First-principles data

## CsAgCdSe<sub>2</sub> (I-4m2)
SevenNet-0 (machine-learned potential) results
remark: without LO-TO splitting
highest phonon wavenumber at q = 0 (without LO–TO splitting): 139 1/cm

## Ba<sub>2</sub>ZnN<sub>2</sub> (I4/mmm)
r²SCAN results
average volume per atom: 23 Å3/atom
observed: volume 22.51 Å³/atom (diffraction)

## BaSb (P-6m2)
LDA results
average volume per atom: 40 Å3/atom

## B1 neptunium monoantimonide
HSE06 results
N(E) within ~0.2 eV of E<sub>F</sub>: 1.001 states/eV per atom
spin polarization around the Fermi energy: 86.61 %
largest local spin magnetic moment μ<sub>spin</sub>: 3.620 Bohr magnetons
observed: ordered moment 2.5 μB (polycrystal, for Np)

## Lu<sub>3</sub>IrO (R-3c)
r²SCAN results
calculated band gap E<sub>g</sub>: 0.0 eV

## YSe (yttrium monoselenide) (Pm-3m)
SevenNet-l3i5 (machine-learned potential) results
remark: without LO-TO splitting
highest phonon wavenumber at q = 0 (without LO–TO splitting): 67 1/cm

## BaSnCuSe<sub>3</sub> (P2<sub>1</sub>/m), +2% biaxial strain in the (010) plane, other dimensions held
PBEsol results
calculated band gap E<sub>g</sub>: 0.0 eV

## ZrSc<sub>2</sub>Ti<sub>3</sub>Sn<sub>3</sub> (Amm2)
r²SCAN results
crystal density: 5.934 g/cm³
mean distance to the closest neighbouring atom: 2.844 angstrom
lattice constant a: 3.912 angstrom
b-axis lattice constant: 12.95 angstrom
c lattice constant: 7.523 angstrom
mean Sc-site bond distance (CN = 11): 3.158 angstrom

## Hf<sub>6</sub>PtSn (P-3), +4.5% biaxial strain in the (0001) plane
r²SCAN results
average volume per atom: 21 Å3/atom

## MgNa<sub>2</sub>SnS<sub>4</sub> (I-4)
r²SCAN results
elastic-constant Debye temperature T<sub>D</sub>: 215.0 K

## PdIn<sub>2</sub> (Fm-3m)
PBEsol results
calculated band gap E<sub>g</sub>: 0.0 eV

## KBaP (F-43m)
CAM-B3LYP results
calculated minimum vertical band gap: 4.650 eV
arithmetic mean of the Voigt and Reuss shear moduli: 13.87 GPa
modulus of elasticity (Hill average): 35.47 GPa
C11: 52.64 GPa
C12: 13.81 GPa
C44: 11.04 GPa

## ordered MgSe<sub>0.8</sub>Te<sub>0.2</sub> (R3m)
PBEsol results
effective mass of electrons: 0.18 m0

## BaGa<sub>2</sub>B<sub>2</sub>Se<sub>7</sub> (R32)
r²SCAN results
E<sub>form</sub>: -0.6 eV/atom

## Mn3P (Cmcm), -2.4% uniaxial strain along [010]
MS-B86bl results
magnetic moment: 0.6 μ_B/atom

## MgScAu<sub>4</sub>Zn<sub>2</sub> (R3m), R3m order with 75% unlike pairs
r²SCAN results
average volume per atom: 17 Å3/atom

## YScTi2V2Ir4 (C222)
MACE-MPA-0 (machine-learned potential) results
remark: doubtful: it relaxed to a cell whose proportions differ from the given one's by over 8%
average volume per atom: 18 Å3/atom

## MgZnLa<sub>2</sub>Ge<sub>2</sub> (Immm)
r2SCAN+SOC results
average volume per atom: 24 Å3/atom

## Ta<sub>2</sub>MoWSi<sub>2</sub>C<sub>6</sub> (Cm)
HISS results
average volume per atom: 12 Å3/atom

## MnFe2CoNi (Fmm2)
PET-OMat-S (machine-learned potential) results
lowest ω<sub>opt</sub>(Γ) (< 0 if imaginary): -54.19 1/cm

## Rb<sub>2</sub>KCu<sub>3</sub>Bi<sub>2</sub> (R-3m), on the lattice of Rb2KCu3Sb2
HSE06 results
calculated band gap E<sub>g</sub>: 1.7 eV

## Pb<sub>2</sub>CdZnO<sub>2</sub>S<sub>2</sub> (P3m1)
LDA results
E<sub>form</sub>: -1.0 eV/atom

## ScTaAu8 (P4/m)
HSE06 results
N(E) within ~0.2 eV of E<sub>F</sub>: 0.236 states/eV per atom

## YbMn<sub>2</sub>Ge<sub>2</sub> (I4/mmm), -1.6% biaxial strain in the (001) plane
LDA+SOC results
remark: not the ground state; 4f moments left out
N(E) within ~0.2 eV of E<sub>F</sub>: 0.724 states/eV per atom
largest local spin magnetic moment μ<sub>spin</sub>: 2.311 Bohr magnetons
maximum absolute local orbital moment: 0.023 Bohr magnetons
observed: YbMn2Ge2 (I4/mmm): ordered moment 3.03 μB (for Mn, at 10 K, by neutron diffraction, on a powder)

## Cs<sub>2</sub>NaNbOF<sub>5</sub> (I4mm), -1% uniaxial strain along [110]
PBEsol results
N(E) within ~0.2 eV of E<sub>F</sub>: 0.538 states/eV per atom
E<sub>strained</sub> − E<sub>unstrained</sub>: 0.637 meV/atom
uniaxial stress (+ tensile, − compressive): -0.533 GPa

## MoTe<sub>2</sub> (molybdenum(IV) telluride), 2D form, +3.2% biaxial strain in its plane
AM05 results
work function: 4.6 eV

## Mg<sub>3</sub>Y<sub>3</sub>PtAuAl (P-6)
WC results
remark: doubtful: it includes the strain energy of another functional's geometry
E<sub>form</sub>: -0.7 eV/atom

## Fe<sub>3</sub>Mo (Pm-3n), on the lattice of CrFe3
WC results
N(E) within ~0.2 eV of E<sub>F</sub>: 0.623 states/eV per atom
spin polarization around the Fermi energy: -47.19 %
largest local spin magnetic moment μ<sub>spin</sub>: 1.994 Bohr magnetons

## RbKCo4Te4 (C2/m), spins ferromagnetic
LDA results
N(E) within ~0.2 eV of E<sub>F</sub>: 0.933 states/eV per atom
spin polarization around the Fermi energy: 19.25 %
largest local spin magnetic moment μ<sub>spin</sub>: 0.625 Bohr magnetons

## Nb<sub>2</sub>Co<sub>3</sub>Ge (P6<sub>3</sub>/mmc)
r²SCAN results
N(E) within ~0.4 eV of E<sub>F</sub>: 1.075 states/eV per atom

## CaLiSeF (P4/nmm), on the lattice of SrLiSeF
PET-MAD-S 1.6 (machine-learned potential) results
arithmetic mean of the Voigt and Reuss shear moduli: 16.70 GPa
modulus of elasticity (Hill average): 43.12 GPa
C11: 81.15 GPa
C12: 4.29 GPa
C13: 18.21 GPa
C33: 65.44 GPa

## Ga<sub>2</sub>AlAs<sub>3</sub> (Cm)
MACE-MPA-0 (machine-learned potential) results
E<sub>form</sub>: -0.4 eV/atom